First-principles data

compound & symmetry & system & method & remark & volume [Å³/atom] & observed \\
\hline
Y2ScIrIn3Sn2 & Amm2, no. 38 & - & SevenNet-0 (machine-learned potential) & doubtful: it relaxed to a cell whose proportions differ from the given one's by over 8% & 24 & - \\
epsilon-NbN & P6_3/mmc, no. 194 & at 1.5 gigapascals & r2SCAN & - & 11 & NbN (Fm-3m) at ambient pressure: volume 10.57 Å³/atom (diffraction) \\
GaAlN2 & Pmm2 & - & r2SCAN & - & 11 & - \\
lanthanum yttrium oxide La2YO2 & I4/mmm, no. 139 & - & PBEsol & - & 28 & - \\
Heusler-type Mn3Si & - & -0.5% uniaxial strain parallel to [111] & PBEsol & doubtful & 11 & unstrained Mn3Si (Fm-3m): volume 11.71 Å³/atom (diffraction) \\
ScGaAl2N4 & Pm & Pm order with 62% unlike pairs & r2SCAN & - & 12 & - \\
BeHgZn8Se6Te4 & C2, no. 5 & - & PBEsol & - & 24 & - \\
La-Cu-Pd compound La3Cu7Pd2 & R-3m, no. 166 & - & r2SCAN & - & 17 & - \\
Fe-Ni compound Fe3Ni7 & C2/m, no. 12 & +4.5% biaxial strain parallel to (001) & r2SCAN & - & 12 & - \\
K2ZrPoO6 & Fm-3m, no. 225 & - & PET-MAD-S 1.6 (machine-learned potential) & - & 14 & - \\
CdAl4Sb4O & R3m, no. 160 & - & HSE06 & - & 27 & - \\
S & I4/mmm, no. 139 & at 2 gigapascals & LDA & - & 19 & S (Fddd) at ambient pressure: volume 25.76 Å³/atom (298 K, diffraction) \\
Nb-Ru-Co compound Nb2RuCo3 & R-3m, no. 166 & +1.5% biaxial strain parallel to (0001) & PBEsol & - & 13 & - \\
β-MoGe2 & I4/mmm, no. 139 & -1.2% biaxial strain parallel to (100) & WC & - & 15 & unstrained MoGe2 (Pnma): volume 15.65 Å³/atom (diffraction) \\
Mo-Pt-Cu compound MoPt5Cu4 & P4/mmm, no. 123 & +2% biaxial strain parallel to (001) & PBEsol & - & 14 & - \\
Mg2CuInSe4 & P1 & Cm order with 46% unlike pairs & MACE-MPA-0 (machine-learned potential) & - & 26 & - \\
Pd10Au2SeS & I4/mmm, no. 139 & - & PET-OMat-S (machine-learned potential) & - & 16 & - \\
MoGaOF2 & P4/mmm, no. 123 & - & PBEsol & doubtful & 14 & - \\
potassium barium phosphide KBaP & F-43m, no. 216 & - & BLYP & - & 40 & - \\
RbKSc2S4 & P-6m2 & - & HSE06 & - & 24 & - \\
chromium iron rhodium germanide CrFeRhGe & F-43m, no. 216 & - & mBEEF & - & 13 & - \\
Ba3CaAg4Se2Te2F4 & I4mm & +0.8% biaxial strain in the (001) plane & SevenNet-l3i5 (machine-learned potential) & - & 24 & - \\
Mg2Ti2Ir2InAl & P-4m2, no. 115 & +1% biaxial strain parallel to (001) & MACE-MPA-0 (machine-learned potential) & - & 16 & - \\
MgPtGa & P-62m & - & SCAN+rVV10 & - & 16 & - \\
Fe-Rh-Pt compound Fe5RhPt2 & P3m1, no. 156 & - & MACE-MPA-0 (machine-learned potential) & - & 14 & - \\
epsilon-Fe2N-type W2C & - & +0.8% uniaxial strain parallel to [0001] & PET-OMat-S (machine-learned potential) & - & 13 & - \\
La2Ir4GeSi3 & P-4m2, no. 115 & -3.6% biaxial strain parallel to (001) & PET-OMat-S (machine-learned potential) & - & 17 & - \\
Ga5AlSb4As2 & Cm, no. 8 & - & PET-OMat-S (machine-learned potential) & - & 28 & - \\
Rh-Ag-Ni-Al compound RhAgNiAl5 & P3m1, no. 156 & at 4 gigapascals & mBEEF & - & 15 & - \\
Sr-Pd-Mg-Bi compound Sr2Pd3MgBi4 & P-4m2, no. 115 & - & PBEsol & - & 26 & - \\
Ca-Rh-Sn compound Ca4RhSn3 & Pmm2, no. 25 & - & SevenNet-l3i5 (machine-learned potential) & - & 29 & - \\
GeSi5 & C222, no. 21 & +1.5% biaxial strain parallel to (001) & Tersoff (force field) & - & 21 & - \\